{"formula": "AuCu3-type ScGa3", "case": "constrained to the ScAl3 lattice", "xc": "GGA-PBE", "bulk modulus [GPa]": 77}
{"formula": "wurtzite BP", "sg": "P63mc", "xc": "LDA", "bulk modulus [GPa]": 172, "experimental value": "BP (cubic, F-43m): bulk modulus = 165 GPa"}
{"formula": "ordered Sn0.25Si0.75", "sg": "P3m1", "xc": "MACE-MPA-0 (machine-learned potential)", "bulk modulus [GPa]": 70}
{"formula": "B1 ScSb", "xc": "r²SCAN", "bulk modulus [GPa]": 71, "experimental value": "bulk modulus = 58 GPa (powder, synchrotron X-ray diffraction under pressure)"}
{"formula": "chalcopyrite ZnGeP2", "sg": "I-42d", "xc": "CHGNet 0.3.0 (machine-learned potential)", "bulk modulus [GPa]": 58, "experimental value": "bulk modulus = 79 GPa (energy-dispersive x-ray diffraction in a diamond anvil cell)"}
{"formula": "W2MoReS8", "sg": "Imm2", "xc": "GFN1-xTB (tight binding)", "remark": "doubtful: it relaxed to a cell whose proportions differ from the given one's by over 8%", "bulk modulus [GPa]": 56}
{"formula": "In3GaSe2S2", "sg": "P3m1", "xc": "PET-MAD-S 1.6+D3(BJ) (machine-learned potential)", "bulk modulus [GPa]": 32}
{"formula": "ScGa2Al3N6", "sg": "Cm", "xc": "PET-MAD-S 1.6 (machine-learned potential)", "bulk modulus [GPa]": 187}
{"formula": "CaCdPF", "sg": "P4/nmm", "xc": "r²SCAN+rVV10+SOC", "bulk modulus [GPa]": 66}
{"formula": "SrZnSn2O6", "sg": "P4/mmm", "xc": "rigid-ion Morse (force field)", "bulk modulus [GPa]": 152}
{"formula": "hcp Pd", "xc": "GGA-PBE", "bulk modulus [GPa]": 168, "experimental value": "Pd (Fm-3m): bulk modulus = 180.8 GPa (300 K)"}
{"formula": "TiN", "case": "constrained to the ZrN lattice", "xc": "LDA", "bulk modulus [GPa]": 91, "experimental value": "unstrained TiN (rock-salt, Fm-3m): bulk modulus = 318 GPa"}
{"formula": "PbZrO3", "sg": "Pm-3m", "case": "constrained to the PbTiO3 lattice", "xc": "TPSS", "bulk modulus [GPa]": 322, "experimental value": "unstrained PbZrO3 (orthorhombic perovskite, Pbam): bulk modulus = 154 GPa"}
{"formula": "Na4RuIrO6", "sg": "C2", "xc": "SevenNet-l3i5 (machine-learned potential)", "bulk modulus [GPa]": 93}
{"formula": "GeBi2Sb2Te7", "sg": "P-3m1", "xc": "LDA", "bulk modulus [GPa]": 44}
{"formula": "PtRhCu2", "sg": "C2/m", "xc": "SevenNet-0 (machine-learned potential)", "bulk modulus [GPa]": 200}
{"formula": "InSc2AlN4", "sg": "P-4m2", "xc": "r²SCAN", "bulk modulus [GPa]": 157}
{"formula": "ScInN2", "sg": "P4/mmm", "xc": "PET-OMat-S (machine-learned potential)", "bulk modulus [GPa]": 177}
{"formula": "NiAg3", "sg": "Pnnm", "xc": "PET-OMat-S (machine-learned potential)", "bulk modulus [GPa]": 107}
{"formula": "NbTiN2", "sg": "P4/mmm", "xc": "GGA-PBEsol", "bulk modulus [GPa]": 318}
{"formula": "ordered Ge0.2Si0.8C", "sg": "I-4m2", "case": "constrained to the PbSi4C5 lattice", "xc": "GFN1-xTB (tight binding)", "bulk modulus [GPa]": 147}
{"formula": "Hg2ZnS2Se", "sg": "Imm2", "xc": "PET-OMat-S (machine-learned potential)", "bulk modulus [GPa]": 51}
{"formula": "Mg4Al6O12S", "sg": "I-43m", "xc": "GGA-PBE", "bulk modulus [GPa]": 101}
{"formula": "Cs2AuCuO2", "sg": "C2/m", "xc": "GGA-PBEsol", "bulk modulus [GPa]": 20}
{"formula": "ordered Ga0.5Al0.5As", "sg": "P3m1", "xc": "GGA-PBEsol", "bulk modulus [GPa]": 71}
{"formula": "CoPt2Si6", "sg": "P-3m1", "xc": "PET-OMat-S (machine-learned potential)", "bulk modulus [GPa]": 150}
{"formula": "BaLi2Se2", "sg": "I4/mmm", "xc": "r²SCAN", "bulk modulus [GPa]": 40}
{"formula": "Mg2Hg6SeSTe6", "sg": "R3m", "xc": "PET-OMat-S (machine-learned potential)", "bulk modulus [GPa]": 34}
{"formula": "Au2CuIn", "sg": "P3m1", "xc": "SevenNet-l3i5 (machine-learned potential)", "bulk modulus [GPa]": 91}
{"formula": "WCrB8", "sg": "C2/m", "xc": "MACE-MPA-0 (machine-learned potential)", "bulk modulus [GPa]": 304}
{"formula": "MgO", "sg": "P63mc", "xc": "SevenNet-l3i5 (machine-learned potential)", "bulk modulus [GPa]": 115, "experimental value": "MgO (NaCl-type cubic, Fm-3m): bulk modulus = 160 GPa (powder, 300 K, synchrotron XRD in diamond-anvil cell)"}
{"formula": "CdO", "sg": "P42/mnm", "xc": "PBE+D4", "bulk modulus [GPa]": 84, "experimental value": "CdO (Fm-3m): bulk modulus = 140 GPa"}